Calculated properties

At the r2SCAN level, cubic cesium lead fluoride (space group Pm-3m) (+1% (001) biaxial strain) shows an atomic volume of 22.5 Å3/atom. When unstrained CsPbF3 (Pm-3m) is measured, the volume is 22.12 Å³/atom (diffraction).